Simulation summary

When Ti$_2$PtCu in P4/mmm is calculated with PET-OMat-S (machine-learned potential), the bulk modulus is 153 GPa.

We ran PBEsol on a 2D sheet of GeSe (germanium monoselenide) and found that its ionization energy is 4.3 eV.

When GaAlPAs in Pmm2 (-0.5% biaxial strain parallel to (001)) is calculated with MACE-MPA-0 (machine-learned potential), the energy relative to the unstrained cell is 0.374 meV/atom and the mean in-plane stress, positive in tension is -0.544 GPa.

When LiPd$_4$Au$_2$Cd in Pmmm is calculated with rSCAN (remark: doubtful: it includes the strain energy of another functional's geometry), the formation energy is -0.2 eV/atom.

We ran r²SCAN on GaAlP2 in P3m1 (-3% uniaxial strain along [11-20]) and found that its static dielectric constant is 10.

Measurements on unstrained MgSiO3 (enstatite, Pbca) find a band gap of 8.8 eV (300 K, normal-incidence specular reflectance). We ran PBEsol0 on high-temperature clinoenstatite (MgSiO3) in C2/c (-1% uniaxial strain along [001]) and found that its computed smallest direct gap is 7.096 eV.

We ran LAK on SbTe in Fm$\bar{3}$m and found that its volume is 33 Å³/atom.

We ran rev-vdW-DF2 on SnPbBr$_4$ in P2/m (+5.4% shear, axes [010] and [001]) and found that its computed smallest direct gap is 2.037 eV.

When Mg$_2$CdO$_3$ in Immm (-3% biaxial strain parallel to (001)) is calculated with optB88-vdW, the mean electron effective mass is 0.27 m_e.

We ran HSE06@PBE on Ga$_4$Te$_2$SeS in P3m1 and found that its computed band gap is 0.9 eV.

When TaNbMo$_2$C$_2$ in P3m1 (P3m1 ordering, 10% unlike pairs) is calculated with LDA, the volume is 13 Å³/atom.

Experiment gives unstrained CaF2 (fluorite, Fm-3m) a band gap of 12.2 eV (low temperature). When fluorite calcium difluoride (+4.5% shear, axes [001] and [110]) is calculated with PBEsol, the computed band gap is 7.2 eV.

We ran TPSS on ScZnInO$_4$ in R3m (+0.5% biaxial strain parallel to (0001)) and found that its computed smallest direct gap is 1.946 eV.

We ran r²SCAN on GeSi5C5Sn in P3m1 (remark: doubtful: it includes the strain energy of another functional's geometry) and found that its formation energy is 0.2 eV/atom.

As measured, YNbO4 (C2/c) has a volume of 12.22 Å³/atom (diffraction). When YNbO$_4$ (yttrium orthoniobate) in P2/c (initial space group P2/c) is calculated with PBEsol, the volume is 12 Å³/atom.

When Na$_4$CuPdF$_8$ in P$\bar{1}$ (+2.4% biaxial strain parallel to (001)) is calculated with PBEsol, the net magnetic moment is 0.1 μB/atom.

We ran PET-OMAD-S (machine-learned potential) on ordered MgS$_{0.5}$Se$_{0.5}$ in P3m1 and found that its lowest optical phonon at the zone centre (negative if imaginary) is 61.41 cm⁻¹.

We ran PBEsol on MnFe$_2$Ni$_9$ in P4/mmm ((001) biaxial strain, ε$_∥$ = +1.6%, ε$_⊥$ = 0) and found that its density of states within about 0.4 eV of the Fermi level is 0.814 states/eV per atom, its spin polarisation near the Fermi level is -38.52 %, its largest spin moment on one atom is 3.201 μB, its energy relative to the unstrained cell is 7.010 meV/atom and its mean in-plane stress, positive in tension is 7.007 GPa.

When KNaH$_4$N$_2$ in Pm is calculated with LDA (remark: without LO-TO splitting), the highest zone-center phonon frequency is 3345 cm-1.

We ran PBE on Pb7S4Se3 in R-3m and found that its computed band gap is 0.5 eV.

When tetragonal Er1 Nb1 O4 in No. 119 (+2% biaxial strain in the (001) plane, other dimensions held) is calculated with PBEsol, the net magnetic moment is 0.5 μB/atom.

When TaNb3P4 in P3m1 is calculated with PBE (remark: doubtful), the density of states within about 0.2 eV of the Fermi level is 0.401 states/eV per atom.

When ScGaO$_3$ in R$\bar{3}$ (R$\bar{3}$ ordering, 38% unlike pairs) is calculated with PBEsol, the energy relative to the R3c order is -0.764 meV/atom.

When Sn$_2$VO$_4$ in P4$_2$/mbc is calculated with PBE+U, the volume is 16 Å³/atom.